DFT results

Ca2TiSnO6 (I4/m, no. 87) | MACE-MPA-0 (machine-learned potential) | volume: 12.2 Å³ per atom
Co2OTe (P3m1, no. 156), +1.2% uniaxial deformation along [11-20] | PBEsol | volume: 14.7 Å³ per atom
CuGaW2O8 (P2) | PET-OMat-S+D3(BJ) (machine-learned potential) | volume: 11.0 Å³ per atom
PbCdSSe (R3m, no. 160), +3% isotropic strain within the (11-20) plane | PET-OMAD-S (machine-learned potential) | volume: 24.5 Å³ per atom
SnGe4Se5 (Cm, no. 8) | PBEsol | volume: 22.8 Å³ per atom
Sn4Ge9Si3 (Cm, no. 8), -2% isotropic strain within the (100) plane | GFN1-xTB (tight binding) | volume: 24.8 Å³ per atom
AuNi3 (Pm-3m, no. 221) | EAM (force field) | volume: 12.4 Å³ per atom
bcc cesium, -3% isotropic strain within the (111) plane | PBE+SOC | volume: 79.8 Å³ per atom [measured: unstrained Cs (Im-3m): volume = 110.45 Å³/atom (5 K, diffraction)]
HfTaNb2N4 (C2/m), +1% uniaxial strain along [100] | PET-OMat-S (machine-learned potential) | volume: 11.2 Å³ per atom
face-centered cubic gold | PBE | volume: 17.9 Å³ per atom [measured: volume = 16.96 Å³/atom (diffraction)]
ZrCuPb2 (P4/nmm, no. 129) | vdW-DF-cx | volume: 21.5 Å³ per atom
Sb4Se3S3 (Pmn21, no. 31) | PBE+D3(BJ) | volume: 25.0 Å³ per atom
In2SeS (R3m, no. 160) | r2SCAN+D3(BJ) | volume: 28.0 Å³ per atom
Ag3Au3Sn2 (R3m, no. 160) | PW91 | volume: 20.0 Å³ per atom
ZrTi3O8 (Cm, no. 8), +1% uniaxial deformation along [100] | PET-MAD-S 1.6+D3(BJ) (machine-learned potential) | volume: 12.1 Å³ per atom
α-quartz silicon dioxide (P3221, no. 154) | PBEsol | volume: 12.9 Å³ per atom [measured: volume = 12.58 Å³/atom (298 K, diffraction)]
ZnTe (zinc telluride) (P63mc, no. 186) | PET-OMAD-S (machine-learned potential) | volume: 28.0 Å³ per atom [measured: ZnTe (F-43m): volume = 28.08 Å³/atom (diffraction)]
2H-zinc(II) selenide | MS2 | volume: 22.6 Å³ per atom [measured: volume = 22.39 Å³/atom (diffraction)]
LuCu6Al6 (Immm, no. 71) | PET-OMAD-S (machine-learned potential) | volume: 14.0 Å³ per atom
TaWRu6 (P4/mmm) | PBEsol | volume: 14.1 Å³ per atom
TiCoSi (P-62m, no. 189), -1% uniaxial deformation along [1-100] | PBEsol | volume: 12.5 Å³ per atom
PbSi4C5 (R3m, no. 160), -0.5% uniaxial deformation along [0001] | PET-OMat-S (machine-learned potential) | volume: 11.9 Å³ per atom
HfGeN2 (P4/mmm) | SevenNet-0 (machine-learned potential) | volume: 11.8 Å³ per atom
Mo3ReS8 (Pmm2, no. 25) | rev-vdW-DF2 | volume: 17.7 Å³ per atom
InYO3 (P3m1, no. 156) | MACE-MPA-0 (machine-learned potential) | volume: 13.4 Å³ per atom [measured: InYO3 (P63cm): volume = 13.86 Å³/atom (diffraction)]
Ta2Ru2IrCo3 (C2/m), +0.75% biaxial strain in the (001) plane | PET-MAD-S 1.6 (machine-learned potential) | volume: 13.5 Å³ per atom
Co3Pt2Ni3 (P4mm, no. 99) | EAM (force field) | volume: 11.6 Å³ per atom
RuNiGe4 (R-3m), +1% biaxial strain in the (10-10) plane | PET-OMAD-S (machine-learned potential) | volume: 15.9 Å³ per atom
ZrTiSi4 (F222, no. 22) | PBEsol | volume: 15.1 Å³ per atom
δ-titanium dihydride | r2SCAN | volume: 7.1 Å³ per atom [measured: volume = 7.25 Å³/atom (diffraction)]
Mn3TeO6 (manganese orthotellurate) (R-3, no. 148), -1% isotropic strain within the (0001) plane | PBE (remark: not the ground state) | volume: 12.4 Å³ per atom [measured: unstrained Mn3TeO6 (R-3): volume = 12.11 Å³/atom (293 K, diffraction)]
Ta3Si4As2 (C222, no. 21) | PET-OMat-S (machine-learned potential) | volume: 15.4 Å³ per atom